{"compound": "RhCuO2", "space_group": "C2/m", "method": "AM05", "calculated band gap [eV]": 0.64, "lab value": "RhCuO2 (3-layer polytype, R-3m): band gap = 1.9 eV (powder, absorption edge in diffuse reflectance)"}
{"compound": "TiRhRuTa", "space_group": "P4mm", "method": "r2SCAN meta-GGA", "calculated band gap [eV]": 0.00}
{"compound": "CuAu-ordered GaInP2", "space_group": "P-4m2", "system": "+3% biaxial strain in (001), no Poisson relaxation", "method": "rev-vdW-DF2", "calculated band gap [eV]": 0.41, "lab value": "unstrained Ga0.5In0.5P (alloy, F-43m): band gap = 1.98 eV"}
{"compound": "marcasite FeS2", "space_group": "Pnnm", "system": "at 10 GPa", "method": "PBE0", "remark": "doubtful: the step to a band edge, which was taken from another method's bands, may not hold here", "calculated band gap [eV]": 2.82}
{"compound": "α-calcium fluoride", "method": "GGA-PBE", "calculated band gap [eV]": 7.16, "lab value": "band gap = 12.0 eV (fluorite)"}
{"compound": "AlBP2", "space_group": "P-4m2", "system": "biaxially strained by -2.25% in the (110) plane", "method": "PBE0@PBE", "calculated band gap [eV]": 1.74}
{"compound": "cubic lutetium dihydride", "system": "biaxially strained by +2.25% in the (001) plane", "method": "LDA (VWN)+SOC", "calculated band gap [eV]": 0.00, "lab value": "unstrained LuH2 (Fm-3m): band gap = 0 eV (a metal, no gap)"}
{"compound": "rock-salt TlBr", "space_group": "Fm-3m", "method": "PBE0", "calculated band gap [eV]": 3.24, "lab value": "TlBr (CsCl type, Pm-3m): band gap = 2.68 eV (indirect)"}
{"compound": "rubidium chloride", "space_group": "R-3m", "method": "GW (G₀W₀@PBE)", "calculated band gap [eV]": 7.67, "lab value": "RbCl (NaCl structure, Fm-3m): band gap = 8.35 eV"}
{"compound": "hcp Y", "space_group": "P63/mmc", "method": "PBE+rVV10L", "calculated band gap [eV]": 0.00, "lab value": "band gap = 0 eV (α, a metal, no gap)"}
{"compound": "rock-salt SnTe", "space_group": "Fm-3m", "method": "r2SCAN meta-GGA", "remark": "doubtful: the gap is so narrow that the bands may be crossed or inverted", "calculated band gap [eV]": 0.12, "lab value": "band gap = 0.18 eV"}
{"compound": "half-Heusler titanium cobalt antimonide", "system": "at 2 GPa", "method": "GW (G₀W₀@PBE)", "calculated band gap [eV]": 1.35}
{"compound": "PbCdS2", "space_group": "P-4m2", "system": "using the CdHgS2 cell parameters", "method": "PBE0", "calculated band gap [eV]": 1.83}
{"compound": "rock-salt strontium sulfide", "system": "under uniaxial strain of +3.6% in the [111] direction, other dimensions fixed", "method": "r2SCAN meta-GGA", "calculated band gap [eV]": 2.96, "lab value": "unstrained SrS (Fm-3m): band gap = 4.1 eV"}
{"compound": "Nb2RuCu", "space_group": "I4/mmm", "method": "revPBE", "calculated band gap [eV]": 0.00}
{"compound": "zinc-blende cadmium telluride", "method": "RPBE", "calculated band gap [eV]": 0.84, "lab value": "band gap = 1.44 eV (cubic, direct)"}
{"compound": "BaLiAs", "space_group": "P6_3/mmc", "method": "GW (G₀W₀@PBE)", "calculated band gap [eV]": 1.34}
{"compound": "MgGeN2", "space_group": "R-3m", "system": "+0.8% uniaxial strain along [0001]", "method": "GGA-PBEsol", "calculated band gap [eV]": 2.33, "lab value": "MgGeN2 (Pna21): band gap = 4.28 eV (film, optical transmittance)"}
{"compound": "β-cristobalite silica", "space_group": "I-42d", "method": "SCAN", "calculated band gap [eV]": 6.40, "lab value": "SiO2 (quartz, P3121): band gap = 9.0 eV (approximate)"}
{"compound": "stannite SnCdCu2Te4", "method": "r2SCAN meta-GGA", "calculated band gap [eV]": 0.16}
{"compound": "cubic perovskite cesium cadmium bromide", "space_group": "Pm-3m", "method": "GGA-PBE", "calculated band gap [eV]": 0.55, "lab value": "CsCdBr3 (P63/mmc): optical gap = 4.1 eV (experimental value quoted from earlier work)"}
{"compound": "FeSeS", "space_group": "Pmn2_1", "method": "HSE06 hybrid DFT", "calculated band gap [eV]": 1.71}
{"compound": "2H-CuInO2", "space_group": "P63/mmc", "system": "at 2 GPa", "method": "revTPSS", "calculated band gap [eV]": 0.41}
{"compound": "half-Heusler NiScSb", "space_group": "F-43m", "method": "mBJ", "calculated band gap [eV]": 0.28, "lab value": "band gap = 0.38 eV (Arrhenius fit of resistivity)"}